First-principles data

Calculations on ZrP in Fm-3m (at 5 GPa) with DFT (r2SCAN) yield a D(E) averaged from about 0.2 eV below to about 0.2 eV above EF of 0.432 states/eV per atom and an average electron speed at the Fermi level of 8.383 10⁵ m/s. Measurements on unstrained FeNi (alloy, Fm-3m) find an ordered moment of 2.6 μB (for Fe, neutron diffuse scattering). With DFT (r2SCAN), we obtain for L10 FeNi in P4/mmm (uniaxial strain ε = -3% along [110]) a D(E) averaged from about 0.2 eV below to about 0.2 eV above EF of 0.584 states/eV per atom, an average electron speed at the Fermi level of 5.359 10⁵ m/s, a spin polarization near the Fermi level of -54.18 %, a maximum atom-resolved spin moment of 2.938 μB, an E(ε) − E(0) of 2.408 meV/atom and a uniaxial stress (tension positive) of -2.683 GPa. With DFT (PBEsol), we obtain for orthorhombic Pd1 Pt1 Si2 in Pmn2_1 a D(E) averaged from about 0.2 eV below to about 0.2 eV above EF of 0.241 states/eV per atom. Calculations on hexagonal Nb1 S4 Sb1 in P-6m2 with MS2 yield a D(E) averaged from about 0.2 eV below to about 0.2 eV above EF of 0.629 states/eV per atom. Calculations on trigonal Se1 Ta1 Te3 Ti1 in P3m1 (at the lattice parameters of WTaSeTe3) with DFT (r2SCAN) yield a D(E) averaged from about 0.2 eV below to about 0.2 eV above EF of 0.695 states/eV per atom. With DFT (LDA), we obtain for TiSnS4 in P2/m (on the lattice of ZrSnS4) a D(E) averaged from about 0.2 eV below to about 0.2 eV above EF of 0.203 states/eV per atom. With DFT (PBEsol), we obtain for C15 ZrV2 in Fd-3m (+1.2% biaxial strain in the (001) plane) a D(E) averaged from about 0.2 eV below to about 0.2 eV above EF of 1.902 states/eV per atom, an E(ε) − E(0) of 1.604 meV/atom and a mean biaxial stress (tension positive) of 1.162 GPa. Calculations on Fe2Ag4GaSi in R-3m with DFT (LDA) yield a D(E) averaged from about 0.2 eV below to about 0.2 eV above EF of 1.218 states/eV per atom, a spin polarization near the Fermi level of -76.88 % and a maximum atom-resolved spin moment of 3.018 μB. With DFT (PBEsol), we obtain for orthorhombic Co1 Fe2 in Fmmm (-2% equibiaxial strain in (001)) a D(E) averaged from about 0.2 eV below to about 0.2 eV above EF of 0.750 states/eV per atom, an average electron speed at the Fermi level of 3.678 10⁵ m/s, a spin polarization near the Fermi level of -34.73 % and a maximum atom-resolved spin moment of 2.478 μB. Calculations on zinc blende WN with DFT (PBEsol) yield a D(E) averaged from about 0.2 eV below to about 0.2 eV above EF of 0.897 states/eV per atom, an average electron speed at the Fermi level of 4.920 10⁵ m/s and a ΔE relative to the WZ phase of 293.6 meV/atom. Calculations on rhombohedral ordered InGa0.5Al0.5Se3 in R3 (uniaxial strain ε = +1.5% along [0001]) with DFT (PBEsol) (remark: doubtful) yield a D(E) averaged from about 0.2 eV below to about 0.2 eV above EF of 0.014 states/eV per atom. With DFT (PBEsol), we obtain for rhombohedral C5 Nb1 Ta2 W2 in R-3m (-3% equibiaxial strain in (0001)) (remark: doubtful) a D(E) averaged from about 0.2 eV below to about 0.2 eV above EF of 0.363 states/eV per atom. Calculations on TaNbW2 in P2/m (-3% uniaxial strain along [100]) with revPBE yield a D(E) averaged from about 0.2 eV below to about 0.2 eV above EF of 0.657 states/eV per atom. With DFT (PBE), we obtain for monoclinic Co1 Pd2 Pt1 Si4 in Pm (uniaxial strain ε = +3% along [010]) a D(E) averaged from about 0.2 eV below to about 0.2 eV above EF of 0.257 states/eV per atom. With DFT (PBE), we obtain for monoclinic Cr1 Mo1 Si2 in P2_1 (-1.6% equibiaxial strain in (001)) a D(E) averaged from about 0.2 eV below to about 0.2 eV above EF of 0.707 states/eV per atom and a spin polarization near the Fermi level of 16.32 %. With DFT (PBEsol), we obtain for monoclinic Ni3 Pt1 Si2 Sn2 in Pm a D(E) averaged from about 0.2 eV below to about 0.2 eV above EF of 0.300 states/eV per atom.